Computed values

MgHgSe2 (space group P3m1) by vdW-DF2 => elastic stiffness c33 67.25 GPa, elastic stiffness c44 10.10 GPa
Ce2NAs (space group P3m1) by PET-OMat-S (machine-learned potential) => elastic stiffness c11 53.29 GPa, elastic stiffness c12 28.74 GPa, elastic stiffness c13 46.67 GPa, elastic stiffness c33 129.5 GPa, elastic stiffness c44 -36.91 GPa
bismuth niobate (BiNbO₄) (space group I4̄m2), at 5 GPa by SevenNet-l3i5 (machine-learned potential) => volume 15.8 Å^3/atom [measured: BiNbO4 (P-1) at ambient pressure: volume = 13.55 Å³/atom (diffraction)]
Mn₂Ca₂SiO₇ (space group P2₁) by r²SCAN => magnetization M 0.00 μB per atom
Ti₂CaSrO₆ (space group Cmcm), biaxially strained by +2% in the (001) plane by GGA-PBE => energy difference ΔE with respect to the unstrained lattice 8.857 meV per atom, mean in-plane stress σ∥ (positive = tensile) 6.126 GPa
SnGe₃O₈ (space group C2/m), uniaxial [001] strain of -1% by GGA-PBEsol => direction-averaged hole mass mh (harmonic mean) 1.295 m₀
Ni5Ga3Sn2 (space group Cmcm) by GGA-PBE => volume 14.6 Å^3/atom
cadmium diarsenide (CdAs₂) (space group I4₁22), +3% (001) biaxial strain, out-of-plane dimension fixed by GGA-PBEsol => average nearest-neighbor distance 2.553 angstrom, shortest center-to-vertex distance in the Cd coordination polyhedron 2.740 angstrom, largest Cd–ligand distance in the first coordination shell 2.740 angstrom
TaBiBa₂O₆ (space group P4/mmm), at 5 GPa by r²SCAN => volume 15.3 Å^3/atom
ZnCdTeSe (space group R3m), +2.4% [11̄00]/[0001] shear strain by Stillinger-Weber (force field) => energy difference ΔE with respect to the unstrained lattice 1.279 meV per atom, shear stress 0.604 GPa
CsBrF6 (space group R-3) by PBE0@PBE => theoretical smallest direct gap 6.098 eV
Al₁₀W₃MoTi₂ (space group P4mm) by PET-MAD-S 1.6 (machine-learned potential) => ΔEf -0.21 eV per atom
Sn₄PbTe₅ (space group I4/mmm), biaxially strained by +3% in the (100) plane by rSCAN => energy difference ΔE with respect to the unstrained lattice 15.05 meV per atom, mean in-plane stress σ∥ (positive = tensile) 2.310 GPa
PdIr₂ (space group I4/mmm), uniaxial [001] strain of -1.5% by PET-MAD-S 1.6 (machine-learned potential) => wavenumber of the lowest-lying optical phonon at the Brillouin zone centre (negative if imaginary) 125.4 cm-1
silicon dioxide (SiO₂) (space group P3₁21), biaxially strained by +1.2% in the (0001) plane by PBE+D3 => volume 12.7 Å^3/atom [measured: unstrained SiO2 (P3221): volume = 12.56 Å³/atom (diffraction)]
CaCo2O4 (space group Pmmn) by r²SCAN (remark: doubtful) => conduction-band effective mass 1.11 m₀
SnZnEu (space group Immm), at the lattice parameters of EuZnGe by GGA-PBEsol => average nearest-neighbor distance 2.634 angstrom, average nearest-neighbor distance at the 3-coordinate Sn site 2.525 angstrom
GeSi7 (space group Pmm2) by AM05 => theoretical smallest direct gap 0.590 eV
Ta3VO10 (space group Pm) by r²SCANh => theoretical band-gap energy 2.53 eV
ScInGa2O6 (space group R3), +1.5% biaxial strain in the (0001) plane by MACE-MPA-0 (machine-learned potential) => volume 11.4 Å^3/atom
BaTiO3 (space group Amm2) by optB88-vdW => volume 13.3 Å^3/atom [measured: volume = 12.87 Å³/atom (diffraction)]
Hf₄Si₃Ge (space group P2/m) by SCAN => density of states N(E) averaged over approximately EF ± 0.2 eV 0.412 states/eV per atom
NiCrLa₂O₆ (space group R3̄) by r²SCAN => largest local magnetic moment (spin contribution) 1.910 μB
Ta₃Zr₂C₅ (space group R3̄m) by GGA-PBEsol => theoretical band-gap energy 0.00 eV
AlSb (space group F-43m) by HSE06@PBE => theoretical band-gap energy 1.77 eV [measured: band gap = 1.68 eV (27 K)]
Zr₂HfSe₆, two-dimensional crystal by HSE => theoretical smallest direct gap 1.967 eV
tetragonal PTO (space group P4mm) by GW (G0W0@PBE) => theoretical smallest direct gap 3.900 eV
Ti₄Si₃Ge (space group P2/m), uniaxial [001] strain of -1.6% by GGA-PBEsol => lattice constant a 4.314 angstrom, cell length b 3.641 angstrom, c-axis lattice parameter 7.420 angstrom, crystallographic density Dx 4.975 g/cm3, average nearest-neighbor distance 2.587 angstrom, shortest center-to-vertex distance in the Ge coordination polyhedron 2.632 angstrom
W₂SSe₃ (space group P2/m), biaxially strained by -1% in the (001) plane by PBE+D3(BJ) => lattice constant a 5.565 angstrom, cell length b 3.216 angstrom, c-axis lattice parameter 12.71 angstrom, crystallographic density Dx 9.297 g/cm3, average nearest-neighbor distance 2.465 angstrom, shortest center-to-vertex distance in the S coordination polyhedron 2.399 angstrom
Cd5S3SeTe (space group Imm2), at 2 GPa by HSE06+D3(BJ) => theoretical smallest direct gap 1.435 eV
C, sheet, -1% uniaxial strain in its plane, at right angles to a shortest lattice vector by GGA-PBE => electron work function 4.22 eV
CrTiHf₂N₄ (space group P2/m), biaxially strained by +1% in the (100) plane by GGA-PBE => magnetization M 0.00 μB per atom